HfZrTiN3 (P3m1), neutral Ti vacancy, 24-atom cell
functional: DFT (r2SCAN)
density of electronic states g(E) within roughly 0.4 eV on either side of the Fermi level: 0.286 states/eV per atom

Sc2BiSbSe4Te2 (Cm), sheet, 1 layer
functional: PBE+D3(BJ)
formation energy: -0.8 eV/atom

CSi3 (P3m1), (11-20) surface, 6.8 Å film
functional: DFT (PBE)
VBM depth below vacuum: 4.7 eV

YGa2Sc9N12 (C2/m)
functional: DFT (PBE)
crystallographic density Dx: 4.784 g cm⁻³
average nearest-neighbor distance ⟨dNN⟩: 2.210 Å
lattice constant a: 9.039 Å
b: 9.091 Å
c: 7.134 Å
interaxial angle β in the conventional cell: 108.5 deg

α-Cs3Sb2Cl9 (P321)
functional: PBE+D3
computed widest gap in the density of states around EF: 2.230 eV
computed electronic gap between occupied and empty levels: 2.230 eV
observed: optical gap 2.86 eV (single crystal, 295 K, UV-vis absorption edge)

NbN, film, in (11-20) orientation,, about 8 Å thick
functional: r2SCAN+SOC
electron work function: 3.9 eV

M-TaYO4
functional: MACE-MPA-0 (machine-learned potential)
volume per atom: 13 A^3/atom
observed: TaYO4 (P2/c): volume 12.21 Å³/atom (diffraction)

ordered ScTa0.5Nb0.5O4 (P2)
functional: DFT (PBE)
average bond length from Sc to its 6 closest atoms: 2.133 Å